Simulation summary

## Pb2MgGeSe4 [Pmm2]
r²SCAN results
volume: 25.6 Å^3/atom

## (11-20) LaPdAuAg surface [R3m], slab thickness = 11.5 Å
HSE06 results
work function: 3.62 eV

## PbTaNbV2O11 [R3m]
OFR2 results
theoretical Eg: 2.50 eV

## Ag3Cu [P4/nmm], (100) surface, 4.3 Å film
GGA-PBEsol results
surface energy per unit area: 1.32 J/m^2

## (0001) Pd2SnSe3 surface [P-3m1], slab thickness = 10.0 Å
r²SCAN results
⟨dNN⟩: 2.560 Å
vertical distance between the film's topmost and bottommost nuclei: 8.076 Å
smallest interatomic separation: 2.503 Å

## (010) ordered AlAs0.4Sb0.6 surface [Cm], slab thickness = 8.4 Å
HSE06 results
theoretical direct gap Eg,dir: 1.738 eV

## W2Ru3Ir3 [P-6m2], V_Ir^× defect, 24-atom simulation cell
r²SCAN results
density of electronic states g(E) within roughly 0.4 eV on either side of the Fermi level: 0.634 states/eV per atom

## (110) Hf4Mn surface [I4/m], slab thickness = 10.9 Å
r²SCAN results
surface energy per unit area: 1.75 J/m^2

## TiPtO4 [I41md], N_O defect (next to 2 Pt and 1 Ti), 1/24 substitution
r²SCAN results
total spin moment ms of the cell: 1 Bohr magnetons
maximum local spin moment: 0.632 Bohr magnetons

## GaAl2In3P3Sb3 [Pmm2]
PET-MAD-S 1.6 (machine-learned potential) results
B0: 57 GPa

## WNi4 [I4/m], (101) surface, 11.9 Å film
MEAM (force field) results
surface energy per unit area: 2.03 J/m^2

## ScNi2B2C [I4/mmm], (100) surface, 5.0 Å film
r²SCAN+rVV10 results
surface energy per unit area: 2.82 J/m^2

## CaTi2O4 [Cmcm], vanadium on the Ti site, 1/12 substitution
HSE12s results
total spin moment ms of the cell: 1 Bohr magnetons
maximum local spin moment: 2.238 Bohr magnetons

## Ca3RhCu [Pmmn]
HSE06 results
remark: doubtful
density of electronic states g(E) within roughly 0.2 eV on either side of the Fermi level: 0.461 states/eV per atom

## La4Zr3O12 [R-3]
HSE06 results
theoretical largest gap near EF: 5.550 eV
theoretical energy gap between occupied and unoccupied states: 5.550 eV

## ordered Ba0.5Sr0.5PdP [P-3m1]
WC results
density of electronic states g(E) within roughly 0.4 eV on either side of the Fermi level: 0.582 states/eV per atom

## TaSe2 [Cmce], sheet, 3 layers
r²SCAN+D3(BJ) results
work function: 5.58 eV
experiment: TaSe2 (P63/mmc): work function = 5.5 eV (film, 4 layers, in-situ ultraviolet photoemission)

## TaMoCuAl8 [Cm], Mo_Al^× defect (next to 7 Al, 3 Cu and 2 Mo), 33-atom simulation cell
SG4 results
density of electronic states g(E) within roughly 0.4 eV on either side of the Fermi level: 0.357 states/eV per atom

## (100) Pd3Ag4 surface [Immm], slab thickness = 4.2 Å
r²SCAN+D3(BJ)-ATM results
remark: doubtful
density of electronic states g(E) within roughly 0.2 eV on either side of the Fermi level: 0.456 states/eV per atom

## (010) alpha-diniobium carbide surface [Pnma], slab thickness = 9.2 Å
SCAN+rVV10 results
remark: doubtful: it includes the strain energy of another functional's geometry
surface energy per unit area: 3.43 J/m^2

## YScRhNi [F-43m], Nb substituting for Sc, 1 in 8
HSE12s results
density of electronic states g(E) within roughly 0.4 eV on either side of the Fermi level: 0.526 states/eV per atom

## CaCuAl [I4/mmm]
optB88-vdW results
density of electronic states g(E) within roughly 0.2 eV on either side of the Fermi level: 0.350 states/eV per atom

## (101) tetragonal pentavanadium trisilicide surface, slab thickness = 8.4 Å
GGA-PBEsol results
work function: 4.36 eV

## BeCdSe2 [P-4m2], V_Se^× defect, 32-atom simulation cell
mTASK results
theoretical largest gap near EF: 3.201 eV
theoretical energy gap between occupied and unoccupied states: 3.201 eV

## LaFePtB2 [F222]
r²SCAN results
remark: doubtful: the average over energy may be far from the value at the Fermi level itself, and can even change the other way
density of electronic states g(E) within roughly 0.4 eV on either side of the Fermi level: 0.433 states/eV per atom

## TiMoC [I41md]
r²SCAN results
volume: 12.9 Å^3/atom

## V2Pt3Zn [P4/mmm]
MACE-MPA-0 (machine-learned potential) results
remark: without LO-TO splitting
highest optical phonon frequency at Γ: 256 cm^-1

## (010) Mg2Ir2Al surface [Immm], slab thickness = 5.6 Å
HSE06 results
theoretical Eg: 0.00 eV

## La2GeI2 [R-3m], two-dimensional (2D) nanosheet, layer count 2
HSE06 results
ionization potential: 5.09 eV

## WMo5N3 [P3m1], V_W^× defect, 36-atom supercell, referenced to the pure elements
r²SCAN+SOC results
remark: doubtful: it includes the strain energy of another functional's geometry
defect formation energy: 1.72 eV

## Ag5ZnIn [P4/mmm], Mg_In defect, 1/4 substitution
r²SCAN results
density of electronic states g(E) within roughly 0.4 eV on either side of the Fermi level: 0.305 states/eV per atom

## (100) Mn3Al2B2 surface [Cmmm], slab thickness = 7.1 Å
WC results
work function: 3.72 eV